| compound | symmetry | system | experimental value | method | result |
|---|---|---|---|---|---|
| ZnGa2SnN4 | I-4, tetragonal | - | - | HSE | calculated Eg (direct) 1.95 eV |
| Nb2O3(CO3)2 | C2/m, monoclinic | - | - | HSEsol | calculated Eg (direct) 4.30 eV; calculated band-gap energy (incl. SOC) 3.72 eV; mass density 3.35 g/cm³; formation energy ΔEcp relative to the most competing phases -24 meV atom⁻¹ |
| AgHg2AlO4 | P-42_1c, tetragonal | - | - | HSE | calculated Eg (direct) 2.95 eV; calculated band-gap energy (incl. SOC) 2.94 eV |
| Sc2S3 | Immm | no spin | Sc2S3 (Fddd): band gap = 2.78 eV | r²SCAN | calculated Eg (direct) 1.99 eV |
| Ca6Ag2SnTe3 | C2/m, monoclinic | - | - | HSE | calculated Eg (direct) 0.48 eV; calculated band-gap energy (incl. SOC) 0.20 eV |
| rutile-type ZrO2 | P4_2/mnm, tetragonal | - | ZrO2 (monoclinic, P21/c): smallest direct gap = 5.3 eV (electron energy loss spectroscopy); ZrO2 (phase not stated): band gap = 5.8 eV (indirect) | HSE | calculated Eg (direct) 5.23 eV; calculated band-gap energy (incl. SOC) 5.20 eV |
| Li2MgO2 | P-3m1, trigonal | - | - | HSE | calculated Eg (direct) 6.81 eV |
| hexagonal GaTe | - | - | GaTe (P63/mmc): smallest direct gap = 1.45 eV (film, optical transmission) | HSE | calculated Eg (direct) 1.56 eV; calculated band-gap energy (incl. SOC) 1.23 eV |
| AuWSbO6 | P42/mnm | - | - | r2SCAN+U | calculated Eg (direct) 1.01 eV |
| RbSnCl3 | P2_1, monoclinic | - | - | r2SCAN+rVV10 | calculated Eg (direct) 3.82 eV |
| HgMo2Te4 | P-3m1, trigonal | - | - | HSE | calculated Eg (direct) 1.50 eV |
| vacancy-ordered double perovskite Cs2TeCl6 | Fm-3m | - | optical gap = 2.51 eV (powder, optical absorption edge) | HSE | calculated Eg (direct) 3.59 eV; calculated band-gap energy (incl. SOC) 3.26 eV |
| Cs11NaMg2Ge16 | P2_1, monoclinic | - | - | HSE | calculated Eg (direct) 2.03 eV; calculated band-gap energy (incl. SOC) 1.94 eV |
| CsGaSb4Si2Se12 | Cc, monoclinic | - | - | HSE | calculated Eg (direct) 2.49 eV; calculated band-gap energy (incl. SOC) 2.40 eV |
| NaLiSr4BiAsTe2 | Pmmn | - | - | HSE | calculated Eg (direct) 1.68 eV; calculated band-gap energy (incl. SOC) 1.28 eV |
| KNa2NbS4 | P-42_1c, tetragonal | - | - | HSE | calculated Eg (direct) 2.93 eV |
| CaScTiO4F | Pnma, orthorhombic | - | - | HSE | calculated Eg (direct) 5.52 eV; mass density 3.51 g/cm³; formation energy ΔEcp relative to the most competing phases 73 meV atom⁻¹ |
| CdBeSe2 | P4_12_12, tetragonal | - | - | HSE | calculated Eg (direct) 2.88 eV |
| Ge2Ru2O9 | Cm | - | - | r2SCAN+rVV10 | calculated Eg (direct) 0.90 eV |
| K2SiO3 | Cmcm, orthorhombic | - | - | HSE | calculated Eg (direct) 5.68 eV |
| Na4Ag2MnCl8 | Pmmm, orthorhombic | - | - | HSE | calculated Eg (direct) 3.62 eV |
| MoPoO5 | P-1, triclinic | - | - | HSE | calculated Eg (direct) 3.85 eV; calculated band-gap energy (incl. SOC) 3.31 eV |
| In4GeS4 | Pa-3, cubic | - | - | HSE | calculated Eg (direct) 2.02 eV; calculated band-gap energy (incl. SOC) 1.97 eV |
| GaGe2As | I-42d | - | - | r2SCAN+rVV10 | calculated Eg (direct) 0.25 eV |